Computed values

monoclinic Al2ZnSeS3 (Cm, no. 8)
functional: r2SCAN+D3(BJ)
remark: doubtful: it includes the strain energy of another functional's geometry
formation energy referenced to the P-42m phases of ZnAl2Se4 and ZnAl2S4: 5.057 meV per atom

Ti2GeO (R3m)
functional: DFT (LDA)
average volume per atom: 12.2 Å³ per atom

Zr2PdH2 (I4/mmm)
functional: hybrid DFT (HSE06)
formation enthalpy: -0.63 eV/atom

C4N6 (Cmce), at 6 GPa
functional: MACE-MPA-0+D3(BJ) (machine-learned potential)
remark: doubtful: it relaxed to a cell whose proportions differ from the given one's by over 8%
average volume per atom: 11.9 Å³ per atom
observed: C4N6 (Cmce) at ambient pressure: volume 14.21 Å³/atom (150 K, diffraction)

hexagonal AgLaAs (P-6m2, no. 187)
functional: DFT (LDA)
average volume per atom: 22.5 Å³ per atom

tetragonal BSi2As (I-42d, no. 122), under 3 GPa
functional: PET-OMAD-S (machine-learned potential)
remark: without LO-TO splitting
top zone-centre optical mode: 781 cm^-1

cubic Zn2AuHf (F-43m, no. 216), in the HfPdZn2 lattice
functional: HSE12
theoretical Eg: 0.00 eV

monoclinic SnPb2MgSe4 (C2/m, no. 12), under 1 GPa
functional: M06-HF
theoretical Eg: 4.61 eV

monoclinic ordered Sn2.5Ge0.5Si2C (Cm, no. 8), +2% equibiaxial strain in (001), other strain components zero
functional: hybrid DFT (HSE06)
theoretical Eg: 0.00 eV

rhombohedral cesium dibromoiodide (CsIBr2) (R-3m, no. 166)
functional: hybrid DFT (HSE06)
theoretical Eg: 3.02 eV

rutile iridium oxide, -1.5% [001] uniaxial strain
functional: hybrid DFT (HSE06)
theoretical Eg: 0.00 eV
observed: unstrained IrO2 (rutile, P42/mnm): band gap 0 eV (metallic, no gap)

trigonal GaNi9Ge2 (P-3m1, no. 164)
functional: r2SCAN+rVV10
net spin moment: 0.12 μ_B/atom

Li2HgSiS3Te (Cm)
functional: DFT (PBEsol)
reciprocal of the direction-averaged inverse hole effective mass: 0.878 m_0
Hill shear modulus: 16.38 GPa
modulus of elasticity (Hill average): 43.09 GPa
ν_VRH: 0.315
aggregate compressional wave velocity VP: 3.736 km/s

MoPd2 (R-3m)
functional: r2SCAN+SOC
N(E) within ~0.2 eV of EF: 0.985 states/eV per atom
mean carrier speed at the Fermi energy: 4.328 10⁵ m/s

Cu2SiO4 (I-42d), -0.8% biaxial strain in the (001) plane
functional: MS-B86bl
N(E) within ~0.4 eV of EF: 0.354 states/eV per atom
spin polarization near EF: -73.02 %
largest single-site spin moment (m_max): 0.695 μB

Pt3Au2 (P-3m1)
functional: PET-MAD-S 1.6 (machine-learned potential)
average volume per atom: 16.2 Å³ per atom